DFT results

At the HSE06 level, neutral Sn on the Ga site (Sn_Ga) in monoclinic In2Ga2SnO8 [No. 12] (39-atom cell) shows a calculated widest gap near the Fermi level of 3.014 eV and a calculated gap between filled and empty levels of 0.000 eV.

At the r²SCAN50 level, rhombohedral ZnV2O4 [No. 160] (remark: doubtful) shows a calculated widest gap near the Fermi level of 7.154 eV.

At the HISS level, ZnWO4 [P2/c] shows a calculated widest gap near the Fermi level of 5.337 eV and a calculated gap between filled and empty levels of 5.337 eV.

At the HSE06 level, N at the O position (N_O) in a sheet of H2P2ZrO6 (1 in 18) (remark: doubtful) shows a calculated widest gap near the Fermi level of 2.733 eV.

At the r²SCAN+D3(BJ)-ATM level, a neutral Ag vacancy (Vac_Ag) in cubic Ag3VSe4 [No. 215] (32-atom cell) shows a calculated widest gap near the Fermi level of 0.702 eV and a calculated gap between filled and empty levels of 0.000 eV.

According to r2SCAN, a neutral Ca vacancy (V_Ca) (8-fold site) in calcium carbonate-IIIb (40-atom cell) has a calculated widest gap near the Fermi level of 5.665 eV and a calculated gap between filled and empty levels of 0.000 eV.

At the HSE06 level, Bi at the Sn position (Bi_Sn) in orthorhombic AuSnInSe3 [No. 63] (1 in 6) shows a calculated widest gap near the Fermi level of 0.578 eV and a calculated gap between filled and empty levels of 0.000 eV.

According to r²SCAN+D3(BJ), F at the O position (F_O) in tetragonal molybdenum(VI) tetrachloride oxide [No. 79] (1 in 4) has a calculated widest gap near the Fermi level of 1.183 eV.

At the PBEsol level, Ge at the O position (Ge_O) (5-fold site) in orthorhombic yttrium monoaluminate [No. 62] (1 in 24) shows a calculated widest gap near the Fermi level of 1.857 eV and a calculated gap between filled and empty levels of 1.169 eV.

According to MS0, trigonal BaGaGeH [No. 156] has a calculated widest gap near the Fermi level of 0.233 eV and a calculated gap between filled and empty levels of 0.233 eV.

At the HSE06 level, Sb at the Pb position (Sb_Pb) (site 2 of 2) in monoclinic Pb4Sn3Se7 [No. 12] (1 in 12) (remark: doubtful: the cells may differ in a second way, such as a distortion that only some of them made, so their differences needn't come from the stated change) shows a calculated widest gap near the Fermi level of 0.365 eV.

When Ag2CdGeS4 (orthorhombic, Pna2_1, Pna21) is measured, the band gap is 2.32 eV. According to r²SCAN-L, orthorhombic Ag2CdGeS4 [No. 31] has a calculated widest gap near the Fermi level of 0.910 eV and a calculated gap between filled and empty levels of 0.910 eV.

According to mTASK, Ag at the Hg position (Ag_Hg) in triclinic SrHgAs2O7 [No. 2] (1 in 4) has a calculated widest gap near the Fermi level of 1.795 eV and a calculated gap between filled and empty levels of 1.008 eV.

According to evGW0@r²SCAN, a neutral B vacancy (V_B) in rhombohedral HgB2SnO6 [No. 148] (40-atom cell) (remark: doubtful) has a calculated widest gap near the Fermi level of 2.280 eV.

Experimentally, Cu2ZnSiSe4 (Pmn21) has a band gap of 2.35 eV (roughly, a direct gap, at room temperature, by electrolyte electroreflectance, on a single crystal). At the HSE06 level, Ge at the Cu position (Ge_Cu) in wurtzite-stannite copper zinc silicon selenide (1 in 8) (remark: doubtful: the run may have ended in a false, metastable or unconverged electronic or spin state) shows a calculated widest gap near the Fermi level of 1.185 eV, a calculated gap between filled and empty levels of 0.000 eV, a net spin moment of the cell of 0.000 μB and a largest spin moment on one atom of 0.000 μB.

At the PBEsol level, S at the O position (S_O) (site 3 of 3) in monoclinic KFeTi2O6 [No. 15] (1 in 24) (remark: not the ground state) shows a calculated widest gap near the Fermi level of 0.779 eV and a calculated gap between filled and empty levels of 0.779 eV.

At the r²SCAN+rVV10 level, the neutral Bi self-interstitial (Bi_i) in tetragonal Cs2SrMgBi2 [No. 115] (24-atom cell) shows a calculated widest gap near the Fermi level of 0.476 eV and a calculated gap between filled and empty levels of 0.142 eV.

Experimentally, undoped ZnP2 (beta, monoclinic, P21/c) has a band gap of 1.6 eV (exciton optical spectroscopy). According to HSE06, Ag at the Zn position (Ag_Zn) (site 2 of 2) in beta-zinc diphosphide (1 in 16) has a calculated widest gap near the Fermi level of 1.316 eV and a calculated gap between filled and empty levels of 0.000 eV.

As measured, undoped SrHfO3 (cubic perovskite, Pm-3m) has a band gap of 6.1 eV. At the PBEsol level, Na substituting for Sr (4-fold site) in SrHfO3 [Cmcm] (25% Na) shows a calculated widest gap near the Fermi level of 4.060 eV and a calculated gap between filled and empty levels of 0.000 eV.

Measurements on undoped PbS (NaCl type, Fm-3m) find a band gap of 0.42 eV (300 K, direct). At the r2SCAN level, Bi at the Pb position (Bi_Pb) in galena (lead sulphide) (1 in 16) shows a calculated widest gap near the Fermi level of 0.551 eV and a calculated gap between filled and empty levels of 0.000 eV.

Experimentally, GeCu2O4 (I41/amd) has an ordered moment of 0.89 μB (for Cu, 2 K, neutron powder diffraction). At the SCAN0 level, monoclinic GeCu2O4 [No. 15] shows a calculated widest gap near the Fermi level of 4.841 eV, a calculated gap between filled and empty levels of 4.841 eV and a largest spin moment on one atom of 0.791 μB.

At the r²SCANh level, Fe substituting for Al (next to 2 As and 2 P) in In6Al2P5As3 [P1] (1 in 4) shows a calculated widest gap near the Fermi level of 0.993 eV, a calculated gap between filled and empty levels of 0.993 eV, a net spin moment of the cell of 5 μB and a largest spin moment on one atom of 3.726 μB.

At the r²SCAN+D3(BJ)-ATM level, a neutral Sr vacancy (V_Sr) (8-fold site) in triclinic Sr2AlGeAs [No. 2] (30-atom cell) shows a calculated widest gap near the Fermi level of 0.621 eV and a calculated gap between filled and empty levels of 0.621 eV.

According to HSE06, rhombohedral BaSr8As6 [No. 148] has a calculated widest gap near the Fermi level of 1.089 eV and a calculated gap between filled and empty levels of 1.089 eV.

Experimentally, undoped AgNCO (Cmcm) has an optical gap of 4.0 eV (optical). According to HSE06+D3, Cu at the Ag position (Cu_Ag) in orthorhombic AgNCO [No. 63] (25% Cu) has a calculated widest gap near the Fermi level of 3.413 eV and a calculated gap between filled and empty levels of 3.413 eV.

According to HSE06, S at the Br position (S_Br) (site 1 of 2) in orthorhombic Tl2PdFBr3 [No. 38] (1 in 12) (remark: doubtful: the run may have ended in a false, metastable or unconverged electronic or spin state) has a calculated widest gap near the Fermi level of 1.008 eV, a calculated gap between filled and empty levels of 0.000 eV and a largest spin moment on one atom of 0.414 μB.

According to optB86b-vdW, neutral Ge on the Sn site (Ge_Sn) (2-fold site) in monoclinic Sn2Ge2STe3 [No. 6] (32-atom cell) has a calculated widest gap near the Fermi level of 0.454 eV and a calculated gap between filled and empty levels of 0.454 eV.

At the PBEsol level, Mg7PTe8 [Fmm2] (close pair) shows a calculated widest gap near the Fermi level of 0.781 eV and a calculated gap between filled and empty levels of 0.781 eV.

According to HSE06, Sr at the Ba position (Sr_Ba) (14-fold site) in tetragonal BaGe2P2 [No. 105] (1 in 8) has a calculated widest gap near the Fermi level of 1.213 eV and a calculated gap between filled and empty levels of 1.213 eV.

According to r2SCAN, Pb at the Sn position (Pb_Sn) in monoclinic Ca2SnGeTe4 [No. 10] (1 in 4) has a calculated widest gap near the Fermi level of 1.387 eV and a calculated gap between filled and empty levels of 1.387 eV.

At the PBEsol level, B replacing Zn (site 1 of 2) in BeZn3S4 (beryllium zinc sulfide) [I-42m] (1 out of 15) shows a calculated widest gap near the Fermi level of 2.763 eV and a calculated gap between filled and empty levels of 0.000 eV.

At the r2SCAN level, Al at the Ga position (Al_Ga) (site 3 of 7) in rhombohedral ordered In0.125Ga0.875P [No. 160] (1 in 21) shows a calculated widest gap near the Fermi level of 1.552 eV and a calculated gap between filled and empty levels of 1.552 eV.